Simulation summary

Compound  Symmetry  Case  Method  Remark  Result  experiment
Mg3Cu2Zn2P4  P-3m1  -2.4% strain applied along the [11-20] axis  PET-MAD-S 1.6 (machine-learned potential)  -  average volume per atom 16 Å³ per atom  -
TiFe2Al  P4/mmm  -2.25% (100) biaxial strain, out-of-plane dimension fixed  r2SCAN  -  lowest ω_opt(Γ) (< 0 if imaginary) 213.8 1/cm  -
InGaSSe  Pmn21  ε_biax = +2% in the (001) plane  PBEsol  doubtful: it relaxed to a cell whose proportions differ from the given one's by over 8%  directionally averaged hole effective mass (harmonic mean) 0.541 m_e; energy relative to the unstrained structure 3.087 meV per atom; average in-plane normal stress (+ tensile, − compressive) 1.238 GPa  -
LiLa2NbO6  R3  -  MACE-MPA-0 (machine-learned potential)  -  average volume per atom 13 Å³ per atom  -
MoWZr2S8  P3m1  -  rVV10  -  average volume per atom 21 Å³ per atom  -
Hf3NbCN2  Imm2  -  r2SCAN  -  lattice parameter along the a axis 4.436 Å; b 4.552 Å; lattice constant c 9.103 Å; ρ 12.07 g/cm^3; average nearest-neighbor distance 2.201 Å; shortest center-to-vertex distance in the C coordination polyhedron 2.223 Å  -
Ca8Pd  Fm-3m  -  PET-OMat-S (machine-learned potential)  without LO-TO splitting  highest Γ-point phonon frequency 198 1/cm  -
CdZn3Se2Te2  Pmm2  -  WC  doubtful: it includes the strain energy of another functional's geometry  formation energy from the elements -0.5 eV atom⁻¹  -
MgLa2CoC  P4/mmm  pressurized to 6 GPa  TM  -  mean density of states in a window of roughly ±0.2 eV centred on EF 0.684 states/eV per atom  -
Hf4TiPt3  Cmmm  at the lattice parameters of Ta4TiPt3  PBEsol+DMFT  -  maximum long-time d-shell magnetic moment in the paramagnetic phase 0.196 μB; maximum short-time (τ = 0) d-shell moment 1.587 μB; quasiparticle mass renormalization 1.057  -
YLa2O4Cl  P4/mmm  -  HSE06  -  average volume per atom 18 Å³ per atom  -
CrVTiN3  P3m1  -  WC  not the ground state; doubtful: it includes the strain energy of another functional's geometry  formation energy from the elements -1.2 eV atom⁻¹  -
Pb2ZnSeTe2  I4/mmm  -  PBEsol  -  mean density of states in a window of roughly ±0.2 eV centred on EF 0.155 states/eV per atom  -
NbC (niobium(IV) carbide)  P63/mmc  -  r2SCAN  -  bulk modulus 310 GPa  NbC (Fm-3m): bulk modulus = 300 GPa (room-temperature experiment of Brown et al. 1966)
La2IrO5  I4/m  pressurized to 5 GPa  r2SCAN  -  theoretical band-gap energy 0.0 eV  -
HfCoGe  Pnma  ε_biax = +3% in the (010) plane  PBEsol  -  mean density of states in a window of roughly ±0.4 eV centred on EF 0.716 states/eV per atom; energy relative to the unstrained structure 20.42 meV per atom; average in-plane normal stress (+ tensile, − compressive) 7.161 GPa  -
MgBeCd2Te4  P3m1  at the lattice parameters of MgBeZn2Te4  r2SCAN  doubtful  electron effective mass 0.18 m_e  -
CsMnFeO6  P-31c  -  r2SCAN  not the ground state  formation energy from the elements -1.3 eV atom⁻¹  -
C8H7NO2  P21  at 0.5 GPa  PET-MAD-S 1.6+D3(BJ) (machine-learned potential)  -  average volume per atom 9 Å³ per atom  C8H7NO2 (P21) at ambient pressure: volume = 9.86 Å³/atom (110 K, diffraction)
MgNiAg4Si2S8  Amm2  -  PET-OMat-S (machine-learned potential)  -  modulus of rigidity (Hill average) 19.06 GPa; aggregate Young's modulus Y (VRH) 51.17 GPa; Voigt-Reuss-Hill Poisson ratio ν_VRH 0.342; polycrystalline longitudinal sound velocity 4.420 km/s; speed of sound (shear waves, polycrystal) 2.164 km/s; ΘD (elastic) 261.9 K  -
SrZn2O3  Immm  -  SevenNet-0 (machine-learned potential)  -  bulk modulus 115 GPa  -
K2NiF4-type Ca2GeO4  I4/mmm  -  WC  -  theoretical minimum direct energy gap 3.797 eV  -
InGaAl2O6  Cm  -  r2SCAN  -  formation energy from the elements -2.5 eV atom⁻¹  -
wolframite-type ScTaO4  P2/c  -1.2% uniaxial strain along [010]  M06-HF  -  theoretical band-gap energy 12.8 eV  -